1. ordered Ta0.5Nb0.5MoIr2Si2 [Pm, monoclinic], -2.4% biaxial (001) strain at constant perpendicular cell length: PET-OMat-S (machine-learned potential) energy relative to the unstrained cell 31.12 meV/atom, mean in-plane stress, positive in tension -15.06 GPa
2. Y3NbO7 [Cmmm, orthorhombic], at 20 gigapascals: HSE06@PBE theoretical band gap 4.7 eV
3. Bi-IV [Cmce], +0.75% biaxial strain in the (100) plane: DFT (PBEsol) longest distance from Bi to its first shell of neighbours 3.635 Å, strain normal to the (100) plane -0.804 %
4. hexagonal yttrium sesquioxide [P-3m1, trigonal], under biaxial strain of -0.5% in the (0001) plane: revPBE volume 14 Å³ per atom [measured: unstrained Y2O3 (Ia-3): volume = 14.89 Å³/atom (diffraction)]
5. ordered Hf0.5Ti0.5Si2 [Amm2, orthorhombic]: DFT (PBE) lattice constant a 3.621 Å, lattice constant b 3.619 Å, lattice constant c 14.16 Å, density 6.063 g/cm³, mean distance to the nearest neighbour 2.542 Å, shortest distance from Hf to its first shell of neighbours 2.686 Å
6. K2PbIF6 [Fm-3m, cubic]: DFT (PBEsol) formation energy -1.9 eV per atom
7. PbSiC2 [P3m1, trigonal], -1.5% biaxial (10-10) strain at constant perpendicular cell length: PET-OMat-S (machine-learned potential) lowest optical phonon at the zone centre (negative if imaginary) 130.6 cm⁻¹
8. MnFe7 [Cmmm, orthorhombic], under biaxial strain of +0.5% in the (010) plane: WC density of states within about 0.2 eV of the Fermi level 0.958 states/eV per atom, spin polarisation near the Fermi level 45.86 %, largest spin moment on one atom 2.211 μB
9. Hg2AsI [R3m, rhombohedral], under biaxial strain of +1.6% in the (0001) plane: DFT (PBE) density of states within about 0.2 eV of the Fermi level 0.079 states/eV per atom, energy relative to the unstrained cell 3.961 meV/atom, mean in-plane stress, positive in tension 1.035 GPa
10. Y2GaN3 [I4/mmm]: DFT (PBEsol) (remark: without LO-TO splitting) highest zone-center phonon frequency 709 cm⁻¹
11. ordered Ga0.25Al0.75N [Cm, monoclinic], under biaxial strain of +1% in the (001) plane: PBE+D3 volume 11 Å³ per atom
12. HgBe3S4 [P3m1, trigonal]: DFT (PBE) (remark: doubtful) mean electronic relative permittivity 6.377, long-wavelength refractive index (mean over directions) 2.525
13. LaScTa2O8 [P2, monoclinic]: MACE-MPA-0 (machine-learned potential) bulk modulus 137 GPa
14. NbWS2Se2 [P3m1, trigonal]: PBE+D3(BJ) resistivity times mean free path, ρλ (in the basal plane) 20.56 10⁻¹⁶ Ω m², resistivity times mean free path, ρλ (along c) 175.2 10⁻¹⁶ Ω m², Poisson's ratio (Hill average) 0.238
15. SrMgO2 [R-3m, rhombohedral]: r2SCAN meta-GGA (remark: doubtful: it includes the strain energy of another functional's geometry) formation energy -2.7 eV per atom
16. VRuSi [P-62m, hexagonal]: PET-OMat-S (machine-learned potential) lowest optical phonon at the zone centre (negative if imaginary) 47.44 cm⁻¹
17. MgZnSi2O6 [R3]: DFT (PBEsol) hole mass (harmonic mean over directions) 2.194 m_e, shear modulus (Hill average) 101.0 GPa, Young's modulus (Hill average) 259.2 GPa, elastic constant C11 431.9 GPa, elastic constant C12 152.6 GPa
18. vanadium(III) nitride [P6_3/mmc, hexagonal], in the unit cell of MoN: PBE+rVV10L theoretical band gap 0.0 eV [measured: unstrained VN (NaCl type, Fm-3m): band gap = 0 eV (a metal, no gap)]
19. MoCrC2Te2 [P2/m, monoclinic]: DFT (PBE) density of states within about 0.2 eV of the Fermi level 0.444 states/eV per atom
20. IrCo2 [C2/m, monoclinic]: WC net magnetic moment 1.1 μB per atom
21. La3Pb [Pm-3m, cubic]: DFT-LDA volume 30 Å³ per atom
22. GaAl2P3 [P3m1, trigonal]: GW (G0W0 from PBE) theoretical band gap 2.2 eV
23. ordered Na0.5Li0.5Se [P6_3/mmc, hexagonal]: SevenNet-l3i5 (machine-learned potential) elastic constant C44 3.79 GPa, Poisson's ratio (Hill average) 0.406, longitudinal speed of sound in a polycrystal 2.857 km/s, transverse speed of sound in a polycrystal 1.136 km/s, elastic Debye temperature 135.0 K
24. ordered Ge0.3Si0.7 [R3m, rhombohedral], under biaxial strain of +1.6% in the (010) plane: DFT (PBEsol) lattice constant c 48.46 Å, density 3.214 g/cm³, mean distance to the nearest neighbour 2.393 Å, shortest distance from Si to its first shell of neighbours 2.378 Å, longest distance from Si to its first shell of neighbours 2.440 Å, strain normal to the (010) plane -0.753 %
25. BiGaSe2Te [R3m, rhombohedral]: r2SCAN+rVV10 volume 28 Å³ per atom
26. FeNiO2 [C2/m, monoclinic], under biaxial strain of +2% in the (100) plane: DFT (PBEsol) largest spin moment on one atom 3.399 μB
27. Al3P2As [Imm2, orthorhombic]: PW91 volume 22 Å³ per atom
28. MgSiO3 [Imm2], started as Cm: rigid-ion Morse (force field) volume 9 Å³ per atom [measured: MgSiO3 (Pbca): volume = 10.39 Å³/atom (diffraction)]
29. WGe2 [I4/mmm], +1.5% shear strain between [100] and [001]: DFT (PBE) density of states within about 0.2 eV of the Fermi level 0.275 states/eV per atom, mean Fermi velocity 4.657 10⁵ m/s, energy relative to the unstrained cell 1.460 meV/atom, shear stress 2.053 GPa
30. ordered Si0.5Ge2.5N4 [Pm, monoclinic]: SCAN (remark: doubtful) hole mass (harmonic mean over directions) 6.603 m_e
31. ordered Ge0.25Si0.75O2 [C2/m, monoclinic], under biaxial strain of +1% in the (100) plane: HSE06@PBE theoretical band gap 5.7 eV
32. GeSi3C4 [P3m1]: MS2 theoretical smallest direct gap 3.617 eV